{"compound": "ZrPtS2Se2", "space_group": "P-3m1", "method": "rev-vdW-DF2", "mass density [g/cm^3]": 6.343, "mean NN distance [angstrom]": 2.548, "length of lattice vector a [angstrom]": 3.693, "lattice parameter c [angstrom]": 11.27, "⟨d⟩ from the Zr site to its 6 NNs [angstrom]": 2.578}
{"compound": "AuInSn", "space_group": "Amm2, No. 38", "system": "uniaxial [001] strain of +2%", "method": "DFT-r2SCAN", "mean atomic volume [Å^3/atom]": 24.6}
{"compound": "Ni6SiTe2", "space_group": "I4mm, No. 107", "method": "PET-OMat-S (machine-learned potential)", "lowest q = 0 optical phonon frequency ν_opt (minus sign if imaginary) [1/cm]": 74.66}
{"compound": "B3P2As", "space_group": "I-4m2, No. 119", "method": "DFT-PBEsol", "mean atomic volume [Å^3/atom]": 12.2}
{"compound": "3C-carborundum", "method": "DFT (LDA)", "m_h* (harmonic average over directions) [m0]": 0.505, "experiment": "hole mass 0.45 m_e (3C)"}
{"compound": "Pb3Se2Te", "space_group": "Immm, No. 71", "method": "PET-OMAD-S (machine-learned potential)", "mean atomic volume [Å^3/atom]": 30.1}
{"compound": "MgTlVO4", "space_group": "Pnma, No. 62", "method": "PBE+U", "mean atomic volume [Å^3/atom]": 14.7}
{"compound": "hafnium zirconate (HfZrO4)", "space_group": "Pmmn, No. 59", "system": "strained +4.5% in shear between [100] and [001]", "method": "DFT-PBEsol", "mean NN distance [angstrom]": 2.061, "min. Hf–1NN distance [angstrom]": 2.051, "maximum distance from Hf to its first-shell neighbors [angstrom]": 2.068}
{"compound": "BaTiO3", "space_group": "Amm2", "system": "+1% biaxial strain in the (001) plane", "method": "DFT (LDA)", "strain energy E_s [meV per atom]": 2.647, "⟨σ_∥⟩ (tension positive) [GPa]": 3.625}
{"compound": "2H-indium monoarsenide", "method": "DFT (LDA)", "remark": "without LO-TO splitting", "maximum zone-center phonon frequency (no LO-TO splitting) [1/cm]": 216, "experiment": "InAs (P63mc): highest zone-centre phonon 217.2 cm⁻¹ (nanostructure, 78 K, Raman scattering)"}
{"compound": "TiSi3O8", "space_group": "R-3m, No. 166", "system": "ε_biax = -0.75% in the (11-20) plane", "method": "DFT-PBEsol", "calculated minimum direct energy gap [eV]": 4.405}
{"compound": "Al2PAs", "space_group": "P-4m2", "system": "-1% uniaxial strain along [110]", "method": "r²SCAN+rVV10", "mean atomic volume [Å^3/atom]": 21.4}
{"compound": "Li4SrSe2I2", "space_group": "P4/mmm, No. 123", "method": "HSEsol", "calculated minimum direct energy gap [eV]": 2.969}
{"compound": "Li2TaNbO6", "space_group": "R-3, No. 148", "system": "(0001)-plane biaxial strain: +3%, cell clamped out of plane", "method": "HSE06@PBE", "calculated minimum direct energy gap [eV]": 4.675}
{"compound": "GeSiO4", "space_group": "P2, No. 3", "system": "uniaxial [001] strain of -1%", "method": "DFT-PBEsol", "calculated minimum direct energy gap [eV]": 4.248}
{"compound": "Zn5S2Se3", "space_group": "I-4m2, No. 119", "method": "DFT-PBE", "mean atomic volume [Å^3/atom]": 22.2}
{"compound": "NiCuAl2", "space_group": "P4/mmm, No. 123", "system": "ε_biax = -1.5% in the (110) plane", "method": "DFT-PBE", "density of states N(E) averaged over approximately E_F ± 0.2 eV [states/eV per atom]": 0.228, "⟨v_F⟩ [10⁵ m/s]": 9.248, "strain energy E_s [meV per atom]": 5.103, "⟨σ_∥⟩ (tension positive) [GPa]": -4.420}
{"compound": "In4NP3", "space_group": "R3m, No. 160", "method": "DFT-PBE", "elastic constant C44 [GPa]": 27.27}
{"compound": "GeSi6C7", "space_group": "R3m", "system": "-0.5% uniaxial strain along [11-20]", "method": "DFT-PBE", "lattice parameter c [angstrom]": 53.58, "mass density [g/cm^3]": 3.605, "mean NN distance [angstrom]": 1.900, "min. C–1NN distance [angstrom]": 1.882, "maximum distance from C to its first-shell neighbors [angstrom]": 2.003, "mean lateral strain ε_lat [%]": 0.072}
{"compound": "Sn2CSi", "space_group": "P3m1, No. 156", "system": "uniaxial [0001] strain of +1.2%", "method": "DFT-PBE", "mean lateral strain ε_lat [%]": -0.278}
{"compound": "chalcopyrite zinc germanium diphosphide", "method": "DFT-PBEsol", "calculated minimum direct energy gap [eV]": 1.251, "experiment": "smallest direct gap 2.39 eV (300 K, reflectance spectra)"}
{"compound": "galena (lead monosulfide)", "method": "PET-MAD-S 1.6 (machine-learned potential)", "longitudinal acoustic velocity (polycrystalline average) [km/s]": 3.548, "transverse elastic wave velocity in the polycrystal [km/s]": 1.927, "Debye temperature from elastic constants [K]": 213.9, "experiment": "longitudinal speed of sound 3450 m/s (300 K, ultrasonic pulse-echo), transverse speed of sound 1900 m/s (300 K, ultrasonic pulse-echo), Debye temperature 227 K (cubic, single crystal)"}
{"compound": "Nb5VN3", "space_group": "Cm, No. 8", "system": "ε_biax = +0.75% in the (001) plane", "method": "DFT-PBE", "density of states N(E) averaged over approximately E_F ± 0.2 eV [states/eV per atom]": 0.465, "strain energy E_s [meV per atom]": 1.915, "⟨σ_∥⟩ (tension positive) [GPa]": 3.121}
{"compound": "Ti3Co3SnSi2", "space_group": "P-62m, No. 189", "method": "SCAN", "remark": "doubtful: it includes the strain energy of another functional's geometry", "enthalpy of formation [eV atom⁻¹]": -0.59}